SevenNet-l3i5 (machine-learned potential) predicts that ordered TiPtGe0.5Si0.5 in P-4m2 has a volume of 17.5 Å³/atom.

DFT (r2SCAN) predicts that TiMoRuPt in Ama2 has a volume of 15.1 Å³/atom.

rev-vdW-DF2 predicts that Ge3C in P63mc has a volume of 18.0 Å³/atom.

PET-OMat-S+D3(BJ) (machine-learned potential) gives Bi3S3O2 in I4/mmm (+2.4% biaxial strain in the (001) plane) a volume of 21.0 Å³/atom. Measurements on unstrained Bi3S3O2 (I4/mmm) find a volume of 20.31 Å³/atom (diffraction).